Relaxed structures from a DFT study of Se on O's site in ZrSiO4 (I41/amd)

They can include metastable forms and reference structures, such as a clean host or a free molecule. Learned potentials proposed many of the starting structures, and made any amorphous part.

A periodic cell (O63SeSi16Zr16, charge +5, atomic moments summing to 0.8 μB), relaxed in r2SCAN with forces of up to 0.14 eV/Å left:
96
Lattice="6.6226 -6.6226 5.988 6.6226 6.6226 5.988 -6.6226 -6.6226 5.988" pbc="T T T"
O 1.185 -1.644 2.616
O -1.231 -1.694 2.672
Si 0.013 -1.719 3.743
Zr 3.396 1.526 3.836
O 3.233 -2.918 4.151
O 3.31 -0.501 4.18
O 0.014 -2.936 4.801
O 0.027 -0.503 4.816
Si 3.276 -1.725 5.243
Zr -0.045 -4.971 5.263
O 4.573 -4.829 5.608
O -4.632 -5.114 5.662
O 2.077 -5.04 5.681
O -2.171 -4.842 5.741
O 2.114 1.601 5.678
O 4.553 1.593 5.698
O 2.079 -1.698 6.339
O 4.51 -1.747 6.29
Si 3.32 -4.85 6.649
Zr 6.565 -1.596 6.637
Si -3.432 -5.003 6.746
Zr 6.656 4.748 6.731
Zr 0.02 -1.668 6.754
Si 3.32 1.598 6.759
O -0.055 -6.161 7.159
O 0.027 -3.729 7.165
O 6.666 0.401 7.158
O 6.601 2.796 7.186
O 6.778 -3.734 7.262
O 3.743 -6.203 7.643
O -3.241 -6.174 7.837
Se 5.546 -5.833 7.834
O 3.303 0.402 7.837
O 3.343 2.82 7.827
O 3.276 -3.798 7.858
Zr 3.283 -8.428 8.226
Zr -3.313 -8.293 8.229
Si -0.018 -4.94 8.228
Zr 3.283 -1.648 8.246
Si 6.614 1.575 8.271
O -1.222 -8.285 8.648
O 1.216 -8.216 8.645
Si 7.766 -3.639 8.572
O 7.863 -1.861 8.599
O 5.397 -1.516 8.578
O -1.197 -1.641 8.694
O 1.222 -1.571 8.71
O 7.93 -5.096 9.288
O 1.211 -5.043 9.287
O -1.228 -4.877 9.302
O 5.398 1.581 9.349
O 7.828 1.569 9.335
O 5.307 -5.247 9.376
Si -0.007 -8.228 9.707
Si 6.552 -1.639 9.666
Zr 3.316 1.623 9.748
Zr 9.911 1.649 9.691
Zr 3.187 -4.92 9.842
Si 0.015 -1.595 9.792
O 3.301 -7.06 10.09
O 6.752 -3.189 10.142
O 9.872 -2.919 10.114
O 9.959 -0.459 10.145
O 3.26 -9.511 10.152
O 3.329 -2.863 10.157
O 3.349 -0.429 10.181
O 0.025 -9.446 10.779
O -0.062 -7.021 10.776
O 0.059 -2.881 10.806
O 6.647 -0.585 10.847
O -0.041 -0.406 10.938
Zr 0.027 -11.483 11.018
Si 3.291 -8.26 11.202
Zr 6.678 -5.101 11.2
Zr -0.01 -4.976 11.229
Si 9.938 -1.703 11.209
Si 3.337 -1.648 11.242
O 4.537 -4.943 11.633
O 2.082 -4.94 11.672
O 4.522 -8.304 12.296
O 2.08 -8.2 12.278
O 11.175 -1.753 12.282
O 4.577 -1.713 12.285
O 8.726 -1.678 12.31
O 2.109 -1.642 12.311
Si 3.333 -4.938 12.72
Zr 6.626 -1.598 12.799
O 6.653 -3.72 13.001
O 6.62 -6.18 13.111
O 2.798 -10.366 13.815
O 3.322 -6.166 13.788
O 3.289 -3.742 13.801
Si 6.623 -4.914 14.117
Zr 3.429 -8.177 14.186
O 5.413 -4.912 15.209
O 7.831 -4.898 15.222

A periodic cell (O63SeSi16Zr16, charge +6), relaxed in HSE06 with forces of up to 0.41 eV/Å left:
96
Lattice="6.6226 -6.6226 5.988 6.6226 6.6226 5.988 -6.6226 -6.6226 5.988" pbc="T T T"
O 1.127 -1.617 2.547
Si 0.099 -1.595 3.784
Zr 3.389 1.556 3.861
O 3.263 -2.911 4.144
O 3.257 -0.489 4.168
O -0.062 -2.856 4.739
O 0.129 -0.39 4.829
Zr -0.004 -4.97 5.22
Si 3.263 -1.712 5.232
O -4.563 -5.168 5.636
O 2.136 -5.003 5.645
O -2.111 -4.919 5.685
O 2.124 1.646 5.697
O 4.552 1.573 5.683
O 4.658 -4.901 5.753
O 2.073 -1.721 6.327
O 4.494 -1.731 6.286
Zr 6.533 -1.615 6.611
Zr 6.723 4.691 6.594
Si -3.345 -5.083 6.691
Si 3.337 -4.827 6.663
Zr 0.016 -1.646 6.743
Si 3.333 1.598 6.763
O -0.012 -6.176 7.098
O 6.824 -3.819 7.066
O 0.017 -3.737 7.127
O 6.673 0.371 7.163
O 6.549 2.791 7.161
O 3.668 -6.223 7.706
O -3.717 -3.764 7.713
O 3.325 0.398 7.83
O 3.379 2.82 7.838
O -3.291 -6.176 7.861
O 3.243 -3.806 7.88
Se 5.404 -6.19 8.011
Zr -3.296 -8.297 8.22
Si -0.024 -4.966 8.184
Si 7.922 -3.715 8.217
Zr 3.295 -1.661 8.232
Zr 3.134 -8.461 8.252
Si 6.623 1.57 8.252
O -1.252 -8.269 8.609
O 1.164 -8.238 8.602
O 5.431 -1.667 8.572
O 5.353 -7.841 8.738
O 7.836 -2.111 8.715
O -1.175 -1.623 8.656
O 1.235 -1.589 8.668
O 5.296 -5.174 9.29
O 1.185 -5.058 9.282
O -1.236 -4.928 9.271
O 5.413 1.595 9.328
O 7.847 1.64 9.304
O 7.895 -4.814 9.365
Si -0.055 -8.251 9.672
Si 6.524 -1.719 9.743
Si 0.037 -1.604 9.745
Zr 3.337 1.6 9.73
Zr 9.922 1.655 9.689
Zr 3.146 -4.907 9.868
O 3.21 -7.062 10.11
O 10.036 -2.897 10.114
O 3.371 -0.454 10.132
O 3.262 -9.501 10.157
O 3.329 -2.872 10.157
O 9.972 -0.457 10.153
O -0.005 -9.461 10.743
O 0.066 -2.911 10.744
O 6.694 -0.476 10.741
O -0.078 -7.054 10.765
O 6.458 -2.922 10.805
O -0.003 -0.451 10.917
Zr 0.056 -11.499 11.06
Si 3.259 -8.255 11.23
Zr -0.024 -5.024 11.195
Si 9.997 -1.698 11.226
Si 3.346 -1.647 11.216
Zr 6.665 -4.957 11.302
O 4.502 -4.98 11.63
O 2.053 -4.926 11.686
O 4.505 -8.263 12.302
O 2.059 -8.231 12.337
O 2.115 -1.662 12.277
O 8.758 -1.716 12.298
O 11.212 -1.692 12.348
O 4.531 -1.621 12.307
Si 3.315 -4.947 12.728
Zr 6.596 -1.648 12.682
O 6.609 -6.174 13.134
O 6.639 -3.74 13.129
O 3.293 -6.163 13.811
O 3.307 -3.743 13.799
Zr 3.455 -8.158 14.221
Si 6.62 -4.956 14.194
O 5.412 -4.967 15.284
O 7.85 -4.939 15.261

A periodic cell (O63SeSi16Zr16, charge +5, net moment 1 μB), relaxed in HSE06 with forces of up to 0.46 eV/Å left:
96
Lattice="6.6226 -6.6226 5.988 6.6226 6.6226 5.988 -6.6226 -6.6226 5.988" pbc="T T T"
O 1.171 -1.705 2.567
Si 0.111 -1.608 3.776
Zr 3.39 1.55 3.875
O 3.286 -2.903 4.137
O 3.255 -0.49 4.17
O -0.078 -2.856 4.749
O 0.158 -0.399 4.823
Zr 0.002 -4.967 5.22
Si 3.268 -1.715 5.232
O -4.589 -5.155 5.632
O 2.11 -4.967 5.639
O 4.587 -4.963 5.695
O -2.126 -4.928 5.681
O 4.557 1.581 5.688
O 2.126 1.655 5.702
O 2.076 -1.725 6.325
O 4.502 -1.704 6.281
Zr 6.529 -1.606 6.612
Zr 6.707 4.696 6.616
Si -3.363 -5.093 6.68
Si 3.312 -4.947 6.716
Zr 0.022 -1.647 6.741
Si 3.336 1.628 6.774
O -0.021 -6.175 7.101
O 6.798 -3.844 7.097
O -0.005 -3.733 7.129
O 6.68 0.371 7.164
O 6.552 2.788 7.156
O -3.718 -3.763 7.702
O 3.369 -6.21 7.788
O 3.303 -3.786 7.842
O 3.321 0.413 7.831
O 3.381 2.854 7.837
O -3.315 -6.183 7.854
Se 5.755 -6.095 8.077
Zr -3.291 -8.313 8.21
Zr 3.174 -8.346 8.237
Si -0.035 -4.964 8.182
Si 7.934 -3.703 8.216
Zr 3.297 -1.676 8.231
Si 6.622 1.571 8.252
O -1.244 -8.269 8.611
O 1.174 -8.251 8.607
O 5.435 -1.656 8.572
O 5.43 -7.811 8.692
O 7.833 -2.102 8.707
O -1.175 -1.613 8.663
O 1.231 -1.598 8.67
O 1.162 -5.021 9.287
O -1.249 -4.935 9.266
O 5.411 1.595 9.323
O 7.843 1.645 9.303
O 5.343 -5.137 9.361
O 7.912 -4.785 9.381
Si -0.043 -8.258 9.672
Si 6.523 -1.713 9.746
Zr 3.328 1.619 9.715
Zr 9.916 1.659 9.723
Zr 3.168 -4.956 9.777
Si 0.037 -1.606 9.751
O 3.29 -9.494 10.148
O 3.233 -7.069 10.143
O 3.326 -2.887 10.139
O 10.035 -2.898 10.105
O 3.362 -0.458 10.13
O 9.949 -0.465 10.147
O 6.692 -0.469 10.739
O -0.016 -9.465 10.754
O -0.065 -7.056 10.762
O 0.045 -2.905 10.756
O 6.467 -2.913 10.809
O -0.003 -0.45 10.92
Zr 0.008 -11.514 11.057
Si 3.268 -8.275 11.238
Zr -0.007 -5.017 11.187
Si 3.338 -1.665 11.203
Si 9.985 -1.704 11.223
Zr 6.65 -4.956 11.301
O 4.507 -4.987 11.629
O 2.055 -4.944 11.658
O 2.056 -8.255 12.334
O 4.509 -8.269 12.316
O 2.104 -1.671 12.267
O 8.74 -1.727 12.281
O 11.197 -1.691 12.338
O 4.527 -1.634 12.298
Si 3.307 -4.953 12.71
Zr 6.606 -1.649 12.687
O 6.609 -6.178 13.132
O 6.627 -3.742 13.128
O 3.282 -6.167 13.806
O 3.303 -3.751 13.789
Zr 3.457 -8.15 14.225
Si 6.616 -4.958 14.19
O 5.404 -4.971 15.274
O 7.834 -4.942 15.266

A periodic cell (O63SeSi16Zr16, charge +4), relaxed in HSE06 with forces of up to 0.43 eV/Å left:
96
Lattice="6.6226 -6.6226 5.988 6.6226 6.6226 5.988 -6.6226 -6.6226 5.988" pbc="T T T"
O 1.2 -1.807 2.593
O -1.161 -1.231 2.653
Si 0.094 -1.613 3.753
Zr 3.395 1.552 3.894
O 3.305 -2.897 4.133
O 3.249 -0.488 4.177
O -0.098 -2.851 4.759
O 0.175 -0.418 4.825
Zr 0 -4.956 5.225
Si 3.272 -1.717 5.234
O -4.607 -5.151 5.633
O 4.529 -4.969 5.63
O 2.09 -4.938 5.637
O -2.139 -4.937 5.684
O 2.133 1.643 5.718
O 4.564 1.58 5.697
O 2.085 -1.742 6.332
O 4.508 -1.691 6.279
Zr 6.531 -1.596 6.614
Si -3.381 -5.096 6.681
Si 3.304 -4.987 6.723
Zr 0.025 -1.647 6.727
Zr 6.683 4.722 6.653
Si 3.341 1.629 6.786
O -0.023 -6.174 7.109
O 6.799 -3.846 7.124
O -0.017 -3.731 7.133
O 6.551 2.792 7.148
O 6.684 0.377 7.166
O -3.719 -3.753 7.69
O 3.183 -6.217 7.79
O 3.355 -3.794 7.828
O 3.326 0.408 7.839
O 3.378 2.856 7.843
O -3.335 -6.179 7.861
Se 5.979 -6.056 8.051
Zr -3.301 -8.315 8.211
Zr 3.203 -8.301 8.222
Si -0.027 -4.962 8.188
Si 7.946 -3.68 8.232
Zr 3.298 -1.69 8.237
Si 6.616 1.583 8.251
O -1.243 -8.267 8.617
O 1.179 -8.278 8.61
O 5.436 -1.641 8.572
O 7.832 -2.075 8.705
O -1.173 -1.603 8.663
O 1.231 -1.61 8.676
O 1.164 -4.984 9.297
O -1.247 -4.939 9.269
O 5.406 1.6 9.321
O 7.836 1.654 9.302
O 5.384 -5.164 9.378
O 7.957 -4.695 9.447
Si -0.036 -8.267 9.674
Zr 3.215 -4.986 9.731
Zr 3.317 1.626 9.716
Zr 9.909 1.667 9.731
Si 6.518 -1.699 9.752
Si 0.035 -1.61 9.757
O 3.247 -7.078 10.145
O 3.326 -2.893 10.135
O 10.049 -2.892 10.092
O 3.352 -0.462 10.135
O 9.925 -0.466 10.141
O 3.296 -9.499 10.153
O 6.686 -0.455 10.742
O -0.027 -9.472 10.765
O -0.051 -7.057 10.761
O 0.025 -2.895 10.773
O 6.454 -2.896 10.812
O -0.009 -0.447 10.917
Zr -0.029 -11.532 11.065
Si 3.272 -8.282 11.237
Zr 0.013 -5.002 11.183
Si 3.326 -1.673 11.204
Si 9.97 -1.707 11.215
Zr 6.641 -4.963 11.271
O 2.066 -4.952 11.646
O 4.515 -4.993 11.625
O 2.055 -8.255 12.329
O 4.508 -8.268 12.319
O 2.09 -1.672 12.269
O 8.721 -1.745 12.263
O 11.172 -1.697 12.328
O 4.516 -1.632 12.3
Si 3.311 -4.953 12.699
Zr 6.606 -1.651 12.695
O 6.613 -6.184 13.126
O 6.615 -3.745 13.123
O 3.281 -6.166 13.799
O 3.313 -3.752 13.78
Zr 3.461 -8.143 14.224
Si 6.615 -4.962 14.181
O 5.401 -4.98 15.264
O 7.821 -4.947 15.27

A periodic cell (O63SeSi16Zr16, charge +3, net moment 1 μB), relaxed in HSE06 with forces of up to 0.22 eV/Å left:
96
Lattice="6.6226 -6.6226 5.988 6.6226 6.6226 5.988 -6.6226 -6.6226 5.988" pbc="T T T"
O 1.185 -1.777 2.648
O -1.267 -1.885 2.719
Si -0.016 -1.734 3.749
Zr 3.41 1.563 3.883
O 3.271 -2.881 4.129
O 3.257 -0.472 4.178
O 0.04 -0.472 4.776
O 0.01 -2.906 4.866
Si 3.259 -1.701 5.234
Zr -0.007 -4.973 5.255
O 4.49 -4.886 5.586
O -4.626 -5.148 5.672
O 2.072 -4.968 5.655
O -2.146 -4.933 5.688
O 2.118 1.613 5.68
O 4.556 1.594 5.705
O 2.081 -1.704 6.344
O 4.498 -1.688 6.275
Zr 6.527 -1.551 6.574
Si -3.382 -5.074 6.689
Si 3.301 -4.966 6.709
Zr 0.029 -1.67 6.738
Si 3.316 1.613 6.773
Zr 6.608 4.746 6.786
O -0.027 -6.184 7.13
O 6.911 -3.571 7.054
O 6.605 2.77 7.139
O -0.013 -3.741 7.18
O 6.683 0.391 7.174
O -3.683 -3.713 7.691
O 3.321 -6.217 7.76
Se 6.055 -5.936 7.802
O 3.327 -3.783 7.823
O 3.314 0.398 7.835
O 3.303 2.83 7.839
O -3.31 -6.149 7.876
Zr -3.333 -8.299 8.211
Zr 3.275 -8.338 8.232
Si -0.006 -4.978 8.216
Si 7.979 -3.593 8.227
Zr 3.294 -1.682 8.252
Si 6.612 1.588 8.263
O -1.251 -8.259 8.604
O 1.193 -8.259 8.596
O 5.44 -1.631 8.578
O -1.166 -1.587 8.687
O 1.23 -1.6 8.714
O 7.883 -2.019 8.782
O 5.418 -5.207 9.24
O 1.208 -5.002 9.296
O -1.222 -4.934 9.299
O 5.395 1.609 9.328
O 7.834 1.633 9.313
O 7.948 -4.712 9.357
Si -0.029 -8.241 9.647
Zr 3.277 -5.002 9.703
Zr 3.295 1.627 9.723
Zr 9.908 1.686 9.72
Si 6.515 -1.702 9.763
Si 0.032 -1.587 9.808
O 3.303 -7.099 10.123
O 3.317 -2.894 10.145
O 10.045 -2.891 10.095
O 9.935 -0.449 10.141
O 3.198 -9.536 10.208
O 3.329 -0.461 10.151
O -0.036 -9.449 10.723
O -0.049 -7.027 10.735
O 0.012 -2.875 10.812
O 6.452 -2.93 10.793
O 6.657 -0.47 10.771
O -0.038 -0.415 10.959
Zr -0.049 -11.493 11.107
Si 3.272 -8.283 11.242
Zr 0.037 -4.966 11.199
Zr 6.63 -5.019 11.213
Si 3.291 -1.675 11.225
Si 9.952 -1.698 11.208
O 2.099 -4.97 11.628
O 4.537 -4.988 11.588
O 4.521 -8.296 12.317
O 2.066 -1.659 12.307
O 8.708 -1.74 12.25
O 11.149 -1.695 12.32
O 4.501 -1.636 12.302
O 2.082 -8.165 12.35
Si 3.334 -4.939 12.681
Zr 6.604 -1.676 12.701
O 6.617 -6.196 13.103
O 6.622 -3.764 13.108
O 3.331 -6.142 13.79
O 3.321 -3.739 13.764
Zr 3.484 -8.111 14.221
Si 6.616 -4.977 14.175
O 5.399 -4.978 15.258
O 7.811 -4.978 15.28

A periodic cell (O63SeSi16Zr16, charge +2), relaxed in HSE06 with forces of up to 0.21 eV/Å left:
96
Lattice="6.6226 -6.6226 5.988 6.6226 6.6226 5.988 -6.6226 -6.6226 5.988" pbc="T T T"
O 1.201 -1.851 2.67
O -1.269 -1.845 2.715
Si -0.014 -1.728 3.743
Zr 3.406 1.574 3.911
O 3.296 -2.894 4.139
O 3.241 -0.479 4.175
O 0.052 -0.479 4.789
O -0.018 -2.902 4.867
Si 3.253 -1.704 5.233
Zr -0.006 -4.969 5.258
O 4.5 -4.926 5.609
O -4.621 -5.158 5.651
O 2.081 -4.968 5.654
O -2.153 -4.94 5.709
O 2.135 1.568 5.735
O 4.57 1.59 5.712
O 2.077 -1.717 6.343
O 4.487 -1.663 6.276
Zr 6.518 -1.507 6.564
Si -3.402 -5.09 6.699
Si 3.307 -4.986 6.716
Zr 0.016 -1.667 6.734
Si 3.343 1.604 6.797
Zr 6.565 4.807 6.771
O 6.834 -3.477 7.011
O -0.021 -6.182 7.13
O 6.591 2.803 7.137
O -0.005 -3.746 7.175
O 6.7 0.425 7.184
O 3.292 -6.226 7.766
Se 6.467 -5.939 7.804
O 3.347 -3.787 7.813
O 3.325 2.831 7.85
O -3.322 -6.158 7.893
O 3.347 0.394 7.861
Zr -3.35 -8.308 8.21
Zr 3.283 -8.324 8.227
Si 0.008 -4.976 8.221
Si 7.867 -3.697 8.211
Zr 3.293 -1.688 8.257
Si 6.615 1.63 8.264
O 1.191 -8.254 8.587
O -1.256 -8.249 8.596
O 5.421 -1.597 8.584
O -1.189 -1.599 8.661
O 1.218 -1.615 8.693
O 7.849 -2.065 8.77
O 5.479 -5.247 9.166
O 1.23 -4.991 9.293
O -1.217 -4.929 9.294
O 5.402 1.627 9.339
O 7.84 1.662 9.313
Si -0.031 -8.238 9.639
O 7.995 -4.553 9.56
Zr 3.351 -5.022 9.667
Zr 3.287 1.623 9.736
Zr 9.916 1.675 9.718
Si 6.511 -1.7 9.755
Si 0.012 -1.596 9.778
O 3.305 -7.104 10.123
O 3.316 -2.903 10.143
O 10.088 -2.883 10.089
O 9.898 -0.456 10.129
O 3.19 -9.538 10.207
O 3.31 -0.469 10.154
O -0.044 -9.443 10.707
O -0.049 -7.012 10.72
O -0.007 -2.87 10.797
O 6.381 -2.901 10.813
O 6.67 -0.46 10.76
O -0.043 -0.419 10.907
Zr -0.065 -11.503 11.151
Si 3.264 -8.287 11.24
Zr 6.639 -5.006 11.202
Zr 0.062 -4.94 11.195
Si 3.274 -1.684 11.225
Si 9.935 -1.7 11.199
O 2.112 -4.975 11.622
O 4.545 -5.008 11.573
O 8.689 -1.761 12.234
O 4.502 -8.323 12.321
O 2.076 -8.148 12.344
O 2.048 -1.661 12.305
O 11.123 -1.692 12.314
O 4.479 -1.625 12.308
Si 3.344 -4.956 12.673
Zr 6.588 -1.675 12.69
O 6.606 -6.197 13.11
O 6.616 -3.765 13.111
O 2.853 -10.373 13.675
O 3.333 -6.158 13.786
O 3.341 -3.753 13.756
Zr 3.433 -8.148 14.215
Si 6.615 -4.979 14.184
O 5.394 -4.98 15.263
O 7.817 -4.978 15.274

A periodic cell (O63SeSi16Zr16, charge +1, net moment 1 μB), relaxed in HSE06 with forces of up to 0.23 eV/Å left:
96
Lattice="6.6226 -6.6226 5.988 6.6226 6.6226 5.988 -6.6226 -6.6226 5.988" pbc="T T T"
Se 0.453 0.349 1.342
O -1.193 -1.736 2.627
O 1.259 -1.915 2.703
Si 0.018 -1.692 3.72
Zr 3.326 1.676 3.768
O 3.277 -0.444 4.126
O 3.384 -2.889 4.174
O 0.038 -0.408 4.725
O -0.041 -2.865 4.848
Si 3.316 -1.65 5.224
Zr 0.02 -4.952 5.265
O -4.511 -4.853 5.599
O -2.085 -4.991 5.676
O 2.14 -4.962 5.661
O 4.594 -5.005 5.671
O 2.116 1.627 5.69
O 4.546 1.629 5.65
O 2.097 -1.662 6.296
O 4.531 -1.61 6.301
Zr 6.576 4.623 6.643
Si 3.361 -4.969 6.734
Si -3.323 -4.937 6.715
Zr 0.001 -1.666 6.71
Zr 6.621 -1.61 6.702
Si 3.339 1.638 6.746
O 0.021 -6.177 7.143
O 6.545 -3.61 7.144
O 6.618 2.716 7.131
O 0.01 -3.751 7.162
O 6.64 0.377 7.173
O -3.501 -6.174 7.778
O 3.377 -6.178 7.821
O -3.29 -3.749 7.814
O 3.338 -3.748 7.803
O 3.343 0.434 7.828
O 3.351 2.865 7.807
Zr -3.323 -8.329 8.228
Zr 3.321 -8.281 8.229
Si 0.001 -4.972 8.222
Zr 3.309 -1.657 8.228
Si 6.638 1.558 8.271
Si 6.636 -4.482 8.464
O -1.22 -8.259 8.623
O 1.223 -8.276 8.627
O -1.217 -1.664 8.613
O 1.215 -1.674 8.627
O 7.837 -1.672 8.677
O 5.396 -1.633 8.675
O -1.23 -5.022 9.278
O 1.213 -4.99 9.301
O 5.423 1.63 9.325
O 7.855 1.634 9.324
O 5.39 -4.767 9.4
O 7.868 -4.558 9.471
Si 0.001 -8.28 9.682
Zr 3.293 -4.959 9.737
Si -0.008 -1.669 9.691
Si 6.613 -1.612 9.747
Zr 9.941 1.644 9.733
Zr 3.339 1.656 9.721
O 3.329 -9.486 10.129
O 3.321 -7.058 10.136
O 3.299 -2.873 10.139
O 9.943 -0.439 10.146
O 9.992 -2.87 10.155
O 3.267 -0.432 10.165
O -0.034 -2.951 10.725
O -0.006 -9.485 10.757
O 0.007 -7.073 10.771
O -0.014 -0.48 10.775
O 6.636 -0.397 10.813
O 6.564 -2.805 10.859
Zr 0.015 -11.536 11.084
Si 3.317 -8.275 11.214
Zr 0.005 -5.052 11.181
Si 3.287 -1.664 11.221
Si 9.937 -1.652 11.219
Zr 6.626 -4.939 11.289
O 2.083 -4.979 11.645
O 4.518 -4.992 11.662
O 2.094 -8.284 12.286
O 4.529 -8.262 12.289
O 2.058 -1.762 12.282
O 8.727 -1.653 12.298
O 11.161 -1.672 12.291
O 4.491 -1.627 12.313
Si 3.301 -4.99 12.726
Zr 6.614 -1.631 12.707
O 6.627 -6.193 13.114
O 6.621 -3.752 13.137
O 3.285 -6.199 13.803
O 3.323 -3.778 13.806
Zr 3.313 -8.279 14.214
Si 6.628 -4.982 14.186
O 5.412 -4.987 15.257
O 7.849 -4.976 15.25

A periodic cell (O63SeSi16Zr16), relaxed in HSE06 with forces of up to 0.21 eV/Å left:
96
Lattice="6.6226 -6.6226 5.988 6.6226 6.6226 5.988 -6.6226 -6.6226 5.988" pbc="T T T"
Se 0.463 0.349 1.302
O -1.215 -1.781 2.646
O 1.257 -1.926 2.713
Si 0.01 -1.696 3.714
Zr 3.316 1.666 3.744
O 3.262 -0.44 4.133
O 3.375 -2.881 4.173
O 0.023 -0.415 4.727
O -0.036 -2.864 4.854
Si 3.309 -1.648 5.224
Zr 0.02 -4.951 5.26
O 4.563 -4.974 5.639
O -4.463 -4.842 5.575
O 4.54 1.63 5.649
O -2.063 -4.963 5.663
O 2.127 -4.967 5.668
O 2.111 1.622 5.689
O 2.093 -1.663 6.297
O 4.525 -1.605 6.3
Zr 6.559 4.673 6.645
Si -3.298 -4.953 6.717
Si 3.358 -4.968 6.729
Zr -0.002 -1.663 6.705
Zr 6.617 -1.618 6.709
Si 3.333 1.636 6.743
O 6.622 2.734 7.128
O 0.013 -6.176 7.153
O 0.012 -3.748 7.165
O 6.532 -3.599 7.169
O 6.637 0.386 7.17
O -3.275 -6.175 7.797
O 3.375 -6.178 7.815
O -3.317 -3.75 7.808
O 3.337 -3.747 7.797
O 3.339 0.431 7.826
O 3.335 2.863 7.804
Zr -3.335 -8.306 8.219
Zr 3.325 -8.282 8.227
Si 0.003 -4.967 8.228
Zr 3.311 -1.656 8.228
Si 6.64 1.575 8.262
Si 6.613 -4.579 8.43
O -1.222 -8.277 8.631
O 1.222 -8.273 8.634
O -1.222 -1.674 8.609
O 1.214 -1.678 8.621
O 7.835 -1.654 8.679
O 5.392 -1.616 8.68
O -1.214 -4.986 9.3
O 1.221 -4.989 9.299
O 5.424 1.635 9.317
O 7.856 1.637 9.321
O 5.379 -4.747 9.427
O 7.842 -4.575 9.478
Si -0.001 -8.284 9.692
Zr 3.304 -4.96 9.739
Si -0.01 -1.676 9.684
Si 6.611 -1.612 9.748
Zr 3.338 1.663 9.728
Zr 9.947 1.653 9.735
O 3.319 -9.477 10.122
O 3.321 -7.054 10.139
O 3.303 -2.874 10.127
O 9.974 -2.871 10.146
O 9.939 -0.441 10.147
O 3.27 -0.438 10.17
O -0.029 -2.944 10.725
O 0.001 -9.483 10.773
O -0.001 -7.069 10.77
O -0.019 -0.482 10.756
O 6.633 -0.395 10.813
O 6.569 -2.797 10.867
Zr 0.018 -11.553 11.121
Si 3.311 -8.274 11.212
Zr 0.004 -5.037 11.188
Si 3.293 -1.675 11.221
Si 9.921 -1.658 11.215
Zr 6.626 -4.929 11.278
O 2.087 -4.976 11.647
O 4.517 -4.992 11.673
O 2.09 -8.276 12.285
O 4.522 -8.269 12.288
O 2.081 -1.802 12.284
O 8.715 -1.65 12.296
O 11.139 -1.695 12.287
O 4.506 -1.643 12.301
Si 3.3 -4.986 12.733
Zr 6.608 -1.631 12.716
O 6.628 -6.196 13.117
O 6.627 -3.753 13.142
O 3.282 -6.202 13.803
O 3.333 -3.778 13.814
Zr 3.304 -8.282 14.213
Si 6.63 -4.986 14.193
O 5.411 -4.995 15.257
O 7.849 -4.98 15.258

A periodic cell (O63SeSi16Zr16, charge -1, net moment 1 μB), relaxed in HSE06 with forces of up to 0.13 eV/Å left:
96
Lattice="6.6226 -6.6226 5.988 6.6226 6.6226 5.988 -6.6226 -6.6226 5.988" pbc="T T T"
O -1.241 -1.858 2.698
O 1.24 -1.857 2.698
Si 0 -1.718 3.731
Zr 3.291 1.666 3.762
O 3.274 -0.436 4.144
O 3.338 -2.87 4.16
O -0.001 -0.457 4.768
O 0 -2.901 4.856
Zr 0 -5.018 5.24
Si 3.304 -1.649 5.223
O -4.507 -4.914 5.608
O 4.506 -4.913 5.608
O -2.093 -4.98 5.678
O 2.093 -4.98 5.677
O 2.107 1.612 5.72
O 4.536 1.651 5.66
O 2.096 -1.661 6.304
O 4.526 -1.61 6.283
Si -3.336 -4.964 6.731
Si 3.335 -4.963 6.731
Zr 0 -1.689 6.715
Zr 6.623 -1.576 6.663
Zr 6.623 4.763 6.67
Si 3.334 1.643 6.758
O 6.625 -3.574 7.031
O 0 -6.182 7.14
O 6.623 0.432 7.143
O 6.623 2.784 7.139
O 0 -3.76 7.162
Se 6.619 -6.155 7.423
O -3.354 -6.177 7.812
O 3.353 -6.177 7.812
O -3.344 -3.745 7.803
O 3.344 -3.745 7.804
O 3.342 0.433 7.831
O 3.317 2.86 7.825
Zr -3.339 -8.285 8.224
Zr 3.338 -8.286 8.223
Si 0 -4.974 8.226
Zr 3.32 -1.648 8.228
Si 6.622 1.606 8.253
Si 6.623 -4.204 8.547
O -1.228 -8.25 8.624
O 1.228 -8.25 8.624
O -1.218 -1.674 8.628
O 1.218 -1.674 8.628
O 5.371 -1.563 8.646
O 7.874 -1.563 8.646
O -1.222 -4.983 9.293
O 1.221 -4.983 9.293
O 5.407 1.634 9.317
O 7.838 1.634 9.318
O 5.37 -4.712 9.497
O 7.875 -4.713 9.497
Si 0 -8.256 9.674
Zr 3.331 -4.957 9.75
Si 6.623 -1.766 9.693
Si 0 -1.66 9.697
Zr 3.313 1.657 9.74
Zr 9.932 1.657 9.74
O 3.284 -9.493 10.148
O 3.35 -7.059 10.132
O 3.298 -2.864 10.144
O 9.947 -2.864 10.144
O 3.276 -0.433 10.166
O 9.97 -0.433 10.166
O 0 -9.461 10.733
O 0 -2.922 10.739
O -0.001 -7.039 10.756
O 0 -0.47 10.777
O 6.622 -0.482 10.77
O 6.623 -2.841 10.949
Zr 0 -11.54 11.163
Si 3.319 -8.272 11.211
Zr 0 -4.991 11.192
Si 3.304 -1.658 11.225
Si 9.941 -1.658 11.225
Zr 6.623 -4.973 11.303
O 2.086 -4.972 11.648
O 4.516 -5.011 11.708
O 4.527 -8.284 12.292
O 2.096 -8.232 12.271
O 2.093 -1.733 12.296
O 11.153 -1.734 12.296
O 4.51 -1.639 12.306
O 8.735 -1.639 12.306
Si 3.288 -4.98 12.746
Zr 6.623 -1.645 12.704
O 6.623 -6.215 13.144
O 6.623 -3.768 13.178
O 3.281 -6.19 13.819
O 3.305 -3.762 13.813
Zr 3.302 -8.271 14.216
Si 6.623 -5 14.22
O 5.396 -4.998 15.273
O 7.849 -4.998 15.273
